DFT results

Calculations on WRuP2 [Pmn21] (+3% shear strain between [100] and [001]) with GGA-PBE yield a density of states within about 0.2 eV of the Fermi level of 0.612 states/eV per atom.
Calculations on Al3NiPtMo [Amm2, #38] with GGA-PBEsol yield a density of states within about 0.2 eV of the Fermi level of 0.677 states/eV per atom.
Calculations on TaTiGe2 [Pmm2, #25] (+2.4% (001) biaxial strain) with GGA-PBEsol yield a volume of 16.4 Å³/atom.
With GGA-PBE, we obtain for GaNiHo [Pnma, #62] (remark: 4f levels left out) a calculated gap between filled and empty bands at the mesh's k-points, which can be wider than the band gap (0 if under 0.1 eV) of 0.00 eV.
With GGA-PBEsol, we obtain for Na3V6N11 [P4bm] (-3% uniaxial strain along [100]) a calculated band gap of 0.85 eV.
Calculations on T2-V5B2Si (-0.8% (100) biaxial strain) with PET-OMat-S (machine-learned potential) yield an energy relative to the unstrained cell of 2.275 meV/atom and a mean in-plane stress, positive in tension of -4.056 GPa.
Calculations on SrAl2Si2 [P-3m1] (+3% biaxial strain in the (0001) plane) with r2SCAN meta-GGA yield a density of states within about 0.2 eV of the Fermi level of 0.115 states/eV per atom.
With GGA-PBE, we obtain for NbTaO4 [P-421m, #113] a lattice constant a of 4.962 Å, a lattice constant c of 5.833 Å, a density of 7.812 g/cm³ and a mean distance to the nearest neighbour of 2.028 Å.
With mBJ, we obtain for MgSiN2 [P3m1, #156] a calculated band gap of 2.31 eV. In experiments on MgSiN2 (wurtzite-type superstructure, orthorhombic, Pna21), the band gap is 5.6 eV (powder, X-ray absorption and emission spectroscopy).
Calculations on InGa3O6 [Cm, #8] (5 GPa) with HSE06@PBE yield a calculated smallest direct gap of 3.597 eV. In experiments on In0.5Ga1.5O3 (alloy, monoclinic beta-Ga2O3 type (dominant), C2/m), the band gap is 4.55 eV (film).
Calculations on antiperovskite Ca3BiN [Pm-3m] with GGA-PBEsol yield a calculated smallest direct gap of 0.308 eV.
With PET-OMat-S (machine-learned potential), we obtain for MnCo6O8 [Fm-3m, #225] (remark: not the ground state) a volume of 10.4 Å³/atom.
With r2SCAN meta-GGA, we obtain for Ga4AsSb3 [Cmmm, #65] a density of 6.736 g/cm³, a mean distance to the nearest neighbour of 2.887 Å, a lattice constant a of 6.534 Å, a lattice constant b of 14.36 Å, a lattice constant c of 3.778 Å and a mean distance from the Ga site to its 13 nearest neighbours of 3.254 Å.
Calculations on SnHfSr2O6 [P4/mmm, #123] with r2SCAN meta-GGA yield a volume of 13.6 Å³/atom.
With SevenNet-l3i5 (machine-learned potential), we obtain for La4N2Se3 [Pnnm, #58] a formation energy of -1.89 eV/atom.
Calculations on AlGa2In3Sb6 [C2, #5] with GGA-PBEsol yield a formation energy of -0.09 eV/atom.
Calculations on Bi2AlGa [P-4m2, #115] with optB88-vdW (remark: doubtful) yield an elastic constant C44 of 22.13 GPa, a Poisson's ratio (Hill average) of 0.285, a longitudinal speed of sound in a polycrystal of 3.098 km/s, a transverse speed of sound in a polycrystal of 1.699 km/s and an elastic Debye temperature of 174.6 K.
With optB86b-vdW, we obtain for TiSi [Cmmm] (+1% biaxial strain in the (010) plane) a volume of 14.5 Å³/atom.
With PET-OMat-S+D3(BJ) (machine-learned potential), we obtain for layered hexagonal AlN (P63/mmc starting geometry) an energy relative to the wurtzite structure of 95.11 meV/atom.
Calculations on cubic NbN with GGA-PBE yield an elastic constant C44 of 73.68 GPa. Experiment gives it a C44 of 117 GPa (295 K, neutron scattering).
With GGA-PBEsol, we obtain for InTi3N4 [Pm-3m, #221] a density of states within about 0.2 eV of the Fermi level of 0.461 states/eV per atom.
Calculations on Ti2HfCN2 [P3m1] (-3% biaxial strain in the (11-20) plane) with GGA-PBEsol yield a calculated band gap of 0.00 eV.
With r2SCAN+D3(BJ), we obtain for Si [Pm-3m] a volume of 15.9 Å³/atom. Experiment gives Si (Fd-3m) a volume of 20.02 Å³/atom (298 K, diffraction).
With MACE-MPA-0 (machine-learned potential), we obtain for GaScN2 [I41/amd, #141] a volume of 10.7 Å³/atom.